Within r2SCAN+D3(BJ), InGaS3 (Cmc21) (-0.5% uniaxial strain along [001]) is found to have a lattice constant a of 3.767 Å, a lattice constant b of 19.23 Å, a lattice constant c of 6.123 Å, a density of 4.205 g/cm³, a mean distance to the nearest neighbour of 2.325 Å and a shortest distance from In to its first shell of neighbours of 2.541 Å. Measurements on InGaS3 (Cmc21) find a = 3.811, b = 19.06, c = 6.194 Å (on the paper's own axes).
Nb5B6 (Cmmm) (+0.5% biaxial strain in the (001) plane) was studied in r²SCAN, where its lattice constant a equals 3.170 Å, its lattice constant b equals 22.91 Å, its lattice constant c equals 3.293 Å, its density equals 7.353 g/cm³, its mean distance to the nearest neighbour equals 2.104 Å and its shortest distance from Nb to its first shell of neighbours equals 2.373 Å.
Within HSE06, RbAgF6 (R-3m, no. 166) is found to have a lattice constant a of 7.877 Å, a lattice constant c of 7.665 Å, a density of 3.717 g/cm³ and a mean distance to the nearest neighbour of 2.025 Å.
Within r²SCAN, Ti6MoCo5 (Immm, no. 71) is found to have a lattice constant a of 4.266 Å, a lattice constant b of 6.019 Å, a lattice constant c of 12.79 Å, a density of 6.851 g/cm³ and a mean distance to the nearest neighbour of 2.584 Å.
Within rVV10, C32H16B2Co2O8 (P-1, no. 2) (+2.4% uniaxial strain along [100]) is found to have a lattice constant a of 9.458 Å, a lattice constant b of 12.23 Å, a lattice constant c of 12.56 Å, a density of 1.603 g/cm³, a mean distance to the nearest neighbour of 1.199 Å and a shortest distance from C to its first shell of neighbours of 1.087 Å. Measurements on C32H16B2Co2O8 (P-1) find a = 9.226, b = 12.609, c = 12.694 Å (single crystal, 93 K, single-crystal X-ray diffraction, on the paper's own axes).
InS (indium monosulfide) (Pnnm, no. 58) (+1.5% uniaxial strain along [001]) was studied in HSE06, where its lattice constant a equals 4.836 Å, its lattice constant b equals 10.56 Å, its lattice constant c equals 4.014 Å, its density equals 4.758 g/cm³, its mean distance to the nearest neighbour equals 2.514 Å and its shortest distance from In to its first shell of neighbours equals 2.514 Å. Experiment gives InS (Pnnm) a = 4.443, b = 10.642, c = 3.94 Å (diffraction, on the paper's own axes). Experiment gives unstrained InS (Pnnm) a density of 5.18 g/cm³.
Within r²SCAN, PbSiGe2 (Amm2, no. 38) (+0.8% uniaxial strain along [100]) is found to have a lattice constant a of 4.177 Å, a lattice constant b of 8.406 Å, a lattice constant c of 11.94 Å, a density of 6.028 g/cm³, a mean distance to the nearest neighbour of 2.493 Å and a shortest distance from Si to its first shell of neighbours of 2.403 Å.
C16H11N3 (P-1, no. 2) (at 2 GPa) was studied in HSE06+D3, where its lattice constant a equals 8.203 Å, its lattice constant b equals 8.313 Å, its lattice constant c equals 8.604 Å, its density equals 1.567 g/cm³, its mean distance to the nearest neighbour equals 1.157 Å and its shortest distance from H to its first shell of neighbours equals 1.076 Å.
Within r²SCAN, SrZn2Sb2 (P-3m1, no. 164) (-1.2% uniaxial strain along [1-100]) is found to have a lattice constant a of 4.474 Å, a lattice constant c of 7.755 Å, a density of 5.664 g/cm³, a mean distance to the nearest neighbour of 2.816 Å, a shortest distance from Zn to its first shell of neighbours of 2.689 Å and a longest distance from Zn to its first shell of neighbours of 2.800 Å. Measurements on unstrained SrZn2Sb2 (P-3m1) find a = 4.503, c = 7.721 Å (polycrystal).
IrSnTe4 (P2/m, no. 10) was studied in r2SCAN+D3(BJ), where its lattice constant a equals 5.521 Å, its lattice constant b equals 4.078 Å, its lattice constant c equals 7.247 Å, its density equals 8.363 g/cm³, its mean distance to the nearest neighbour equals 2.712 Å and its β of the conventional cell equals 91.77 °.
TaMnPt2 (I4/mmm, no. 139) was studied in PBEsol, where its lattice constant a equals 3.861 Å, its lattice constant c equals 7.888 Å, its density equals 17.69 g/cm³ and its mean distance to the nearest neighbour equals 2.730 Å.
Within PBEsol, U2Fe3Ge (P6_3/mmc, no. 194) is found to have a lattice constant a of 5.121 Å, a lattice constant c of 7.404 Å, a density of 14.14 g/cm³ and a mean distance to the nearest neighbour of 2.491 Å. In experiments on U2Fe3Ge (P63/mmc), a = 5.187, c = 7.85 Å.